Simulation summary

- CdSb in Pbca, -1.5% biaxial strain in the (001) plane: LDA unit-cell parameter a 6.292 Å, unit-cell parameter b 8.036 Å, lattice parameter c 8.582 Å, ρ 7.170 g/cm^3, mean NN distance 2.757 Å, smallest first-neighbour distance of cadmium 2.757 Å [experiment: CdSb (Pbca): a = 6.47 Å (300 K, on the paper's own axes); unstrained CdSb (orthorhombic, Pbca): density = 6.98 g/cm³]
- Ta2Mo2S5Se3 in Pm, +1% biaxial strain in the (001) plane: PBE+D3(BJ) unit-cell parameter a 5.729 Å, unit-cell parameter b 3.310 Å, lattice parameter c 12.21 Å, ρ 6.817 g/cm^3, mean NN distance 2.461 Å, smallest first-neighbour distance of molybdenum 2.420 Å
- MnZnSe2 in #160: PBE (remark: not the ground state) unit-cell parameter a 4.116 Å, lattice parameter c 20.18 Å, ρ 4.683 g/cm^3, mean NN distance 2.503 Å [experiment: Zn0.5Mn0.5Se (alloy, wurtzite, P63mc): density = 4.7869 g/cm³ (X-ray density, X-ray diffraction)]
- HfSnTe4 in #82, biaxially strained by -1.2% in the (001) plane: PBE unit-cell parameter a 6.406 Å, lattice parameter c 11.81 Å, ρ 5.533 g/cm^3, mean NN distance 2.760 Å, smallest first-neighbour distance of tellurium 2.750 Å, d_max from Te to its first coordination shell 2.811 Å
- C15 HfV2 in Fd-3m: r2SCAN unit-cell parameter a 7.291 Å, ρ 9.611 g/cm^3, mean NN distance 2.726 Å [experiment: a = 7.37 Å (C15 (MgCu2 type), X-ray diffraction), density = 9.3 g/cm³ (Laves C15)]
- Na3MnCPO7 in #11, uniaxial strain ∥ [001]: +2%: PBEsol unit-cell parameter a 5.112 Å, unit-cell parameter b 6.658 Å, lattice parameter c 9.151 Å, ρ 2.974 g/cm^3, mean NN distance 1.699 Å, smallest first-neighbour distance of phosphorus 1.548 Å [experiment: Na3MnCPO7 (P21/m): a = 8.99, b = 6.74, c = 5.16 Å (synchrotron powder XRD, on the paper's own axes); unstrained Na3MnCPO7 (sidorenkite, P21/m): density = 2.9 g/cm³]
- TiMoN2 in #156: PBE unit-cell parameter a 3.092 Å, lattice parameter c 5.791 Å, ρ 5.949 g/cm^3, mean NN distance 1.949 Å
- V8NiAg2Cu in P4/mmm: PBE unit-cell parameter a 2.569 Å, lattice parameter c 25.09 Å
- rocksalt AgF in #225: LDA unit-cell parameter a 4.784 Å, ρ 7.698 g/cm^3, mean NN distance 2.392 Å [experiment: a = 4.93 Å (NaCl type), density = 7.076 g/cm³ (rock salt (B1))]
- Ru2IrCo in P3m1, +2% biaxial strain in the (0001) plane: PBE unit-cell parameter a 2.759 Å, lattice parameter c 25.04 Å, ρ 13.69 g/cm^3, mean NN distance 2.600 Å, smallest first-neighbour distance of ruthenium 2.563 Å, d_max from Ru to its first coordination shell 2.759 Å
- ZnAl in #166: PBE unit-cell parameter a 2.872 Å, lattice parameter c 13.35 Å, ρ 4.827 g/cm^3, mean NN distance 2.774 Å, smallest first-neighbour distance of zinc 2.774 Å, d_max from Zn to its first coordination shell 2.872 Å
- CoPt2NiSi4 in #6, biaxially strained by +3% in the (001) plane: PBE unit-cell parameter a 5.481 Å, unit-cell parameter b 3.583 Å, lattice parameter c 5.743 Å, ρ 9.132 g/cm^3, mean NN distance 2.349 Å, smallest first-neighbour distance of platinum 2.448 Å
- PbZnSeTe in #160: PBEsol unit-cell parameter a 4.130 Å, lattice parameter c 20.61 Å, ρ 7.841 g/cm^3, mean NN distance 2.838 Å
- NbW2Mo3 in #35, biaxially strained by -1.5% in the (010) plane: r2SCAN unit-cell parameter a 3.129 Å, unit-cell parameter b 4.561 Å, lattice parameter c 13.31 Å, ρ 13.09 g/cm^3, mean NN distance 2.696 Å, smallest first-neighbour distance of molybdenum 2.667 Å
- Cs4GaVAs4 in #23, biaxially strained by -1.2% in the (010) plane: PBEsol unit-cell parameter a 6.143 Å, unit-cell parameter b 7.854 Å, lattice parameter c 14.24 Å, ρ 4.600 g/cm^3, mean NN distance 2.806 Å, smallest first-neighbour distance of arsenic 2.377 Å
- B13C2 in R-3m: r2SCAN unit-cell parameter a 5.648 Å, lattice parameter c 12.09 Å, ρ 2.454 g/cm^3, mean NN distance 1.635 Å, smallest first-neighbour distance of carbon 1.436 Å, d_max from C to its first coordination shell 1.606 Å [experiment: a = 5.67, c = 12.19 Å (rhombohedral, hexagonal axes); B6.5C (alloy, R-3m): density = 2.44 g/cm³ (X-ray)]